Y3MnAl3Si2 (space group P-62m, #189) / DFT (r2SCAN) (remark: not the ground state) / magnetic moment: 0.28 μ_B/atom
Pt2Al3 (space group P-3m1), (11-20) surface, 8.4 Å film / DFT (r2SCAN) / vacuum work function: 4.87 eV
3R-copper indium oxide, Mn-on-In substitution, sublattice concentration 1/7 / revPBE0 (remark: doubtful: the run may have ended in a false, metastable or unconverged electronic or spin state) / calculated largest spacing between adjacent energy levels near the Fermi level: 1.316 eV / calculated occupied-unoccupied gap: 0.000 eV
ScPtIn2 (space group Cmcm), Ag substituting for In, 1 in 16 / DFT (r2SCAN) / electronic density of states near the Fermi level (within about 0.4 eV): 0.376 states/eV per atom
SrFeRuO6 (space group P312, #149) / PBEsol+U (remark: doubtful: the cell isn't fully relaxed) / maximum site-projected spin moment: 4.044 μB / mixing energy relative to SrRu2O6 and SrFe2O6 in the P-31m structure: -5.010 meV per atom
Pd3Ni3GeSi5 (space group P4mm, #99), Pt-on-Ni substitution (site 2 of 3), sublattice concentration 1/12 / DFT (PBEsol) / electronic density of states near the Fermi level (within about 0.4 eV): 0.305 states/eV per atom
SrAu2Ge2 (space group P4/nmm, #129) / PET-OMat-S (machine-learned potential) / C44: 17.67 GPa / isotropic Poisson ratio (VRH): 0.373 / longitudinal sound velocity v_l (polycrystalline): 3.147 km s⁻¹ / speed of sound (shear waves, polycrystal): 1.414 km s⁻¹ / Debye temperature from elastic constants: 168.8 K
Cu4TiSiSe2Te4 (space group Cm, #8) / DFT (LDA) / electronic density of states near the Fermi level (within about 0.4 eV): 0.487 states/eV per atom
D019 MoCo3 (space group P63/mmc), (0001) surface, 4.0 Å film / WC / electronic density of states near the Fermi level (within about 0.2 eV): 1.266 states/eV per atom / near-E_F spin polarization: -51.39 % / maximum site-projected spin moment: 0.808 μB
Ba3In3Ga2 (space group P63/mmc, #194), neutral In on the Ga site, calculated in a cell of 32 atoms / optPBE-vdW / electronic density of states near the Fermi level (within about 0.4 eV): 0.550 states/eV per atom
AgBi3S5 (space group C2/m, #12) / revTPSS / calculated largest spacing between adjacent energy levels near the Fermi level: 0.599 eV / calculated occupied-unoccupied gap: 0.599 eV; vs observed: band gap = 0.6 eV (polycrystal, 295 K, diffuse reflectance absorption edge)
Ni3In (space group P63/mmc, #194), Ga-on-In substitution, sublattice concentration 1/6 / DFT (r2SCAN) / electronic density of states near the Fermi level (within about 0.4 eV): 0.849 states/eV per atom / near-E_F spin polarization: -40.59 % / total magnetization of the cell: 4.333 μB / maximum site-projected spin moment: 0.280 μB
RhCu2 (space group P-3m1, #164), Fe-on-Rh substitution, sublattice concentration 1/9 / HSEsol / electronic density of states near the Fermi level (within about 0.4 eV): 0.412 states/eV per atom / maximum site-projected spin moment: 3.425 μB
ordered Rb0.5Na0.5Mg0.5Cd0.5Bi (space group Pmm2, #25) / PET-MAD-S 1.6 (machine-learned potential) / bulk modulus K: 20 GPa
Co3Pt3Ni (space group R3m, #160) / EAM (force field) / polycrystalline shear modulus in the Voigt-Reuss-Hill approximation: 62.92 GPa / aggregate Young's modulus Y (VRH): 171.5 GPa / C11: 310.5 GPa / C12: 170.8 GPa / C13: 149.4 GPa / C33: 311.6 GPa
(10-10)-oriented Mg6Ir2Ag surface (space group P-3m1, #164), 7.9 Å thick film / DFT (PBEsol) (remark: doubtful) / electronic density of states near the Fermi level (within about 0.2 eV): 0.439 states/eV per atom
Sc2Pd4Zn3 (space group C2/m, #12) / DFT (r2SCAN) / power reflection coefficient at 589 nm: 55.78 % / n at 589 nm: 2.302 / extinction coefficient at 589 nm: 3.149 / n at 193 nm: 1.394 / extinction coefficient at 193 nm: 2.054
Rh3Sn4, (100) film, about 12 Å thick, with Ni for the outermost Rh / hybrid DFT (HSE06) / vacuum work function: 4.08 eV
SrCa2In4O9 (space group R32) / SevenNet-0+D3(BJ) (machine-learned potential) / polycrystalline shear modulus in the Voigt-Reuss-Hill approximation: 37.77 GPa / aggregate Young's modulus Y (VRH): 103.1 GPa / C11: 203.2 GPa / C12: 106.0 GPa / C13: 74.14 GPa / C33: 225.2 GPa
(110)-oriented MgHf2Zr surface (space group P4mm, #99), 4.4 Å thick film / r²SCAN+SOC (remark: doubtful: it includes the strain energy of another functional's geometry) / surface energy per unit area: 1.53 J/m2
Zr2TiN2 (space group C2/m, #12) / HISS / electronic density of states near the Fermi level (within about 0.2 eV): 0.241 states/eV per atom
ordered Cs0.5Rb0.5Ag3Te1.5S0.5 (space group Cm, #8) / DFT (PBEsol) / average volume per atom: 33.9 Å^3/atom
AgAlSe2 (space group R-3m), (11-20) surface, 3.7 Å film / DFT (LDA) / calculated band gap: 2.07 eV; vs observed: bulk AgAlSe2 (chalcopyrite, I-42d): band gap = 2.55 eV
Ta3W3S6SbTe5 (space group Cm), middle pair / HSE06+D3(BJ) (remark: doubtful: it includes the strain energy of another functional's geometry) / pair binding energy (negative = bound): -0.505 eV
NaFeF3 (sodium iron trifluoride) (space group Pnma, #62) / DFT (r2SCAN) / magnetic moment: 0.80 μ_B/atom
NbW4Mo (space group Cmm2) / hybrid DFT (HSE06) / calculated band gap: 0.00 eV
(100)-oriented Pd4Au3Sn surface (space group I4/mmm, #139), 6.3 Å thick film / PET-OMAD-S (machine-learned potential) / surface energy per unit area: 1.36 J/m2
Ta2NbRu2Cu, (110)-oriented film, ~8 Å thick / vdW-DF3-opt2 / electronic density of states near the Fermi level (within about 0.2 eV): 0.670 states/eV per atom
(110)-oriented AuCu surface (space group Pm-3m, #221), 10.8 Å thick film / DFT (LDA) (remark: doubtful: it includes the strain energy of another functional's geometry) / surface energy per unit area: 1.43 J/m2
NbPd14Zn (space group P4/mmm, #123) / DFT (r2SCAN) / unit-cell parameter a: 5.550 Å / c-axis lattice parameter: 7.759 Å
Ga4BAs4Sb (space group R3m), (11-20) surface, 7.9 Å film / hybrid DFT (HSE06) / ionization potential (IP): 5.26 eV
B20 RuGe (space group P213), Be substituting for Ru, 25% Be / DFT (r2SCAN) / unit-cell parameter a: 4.816 Å / mean dopant-site bond length (CN = 13): 2.775 Å / volumetric strain based on volume per atom: -2.597 %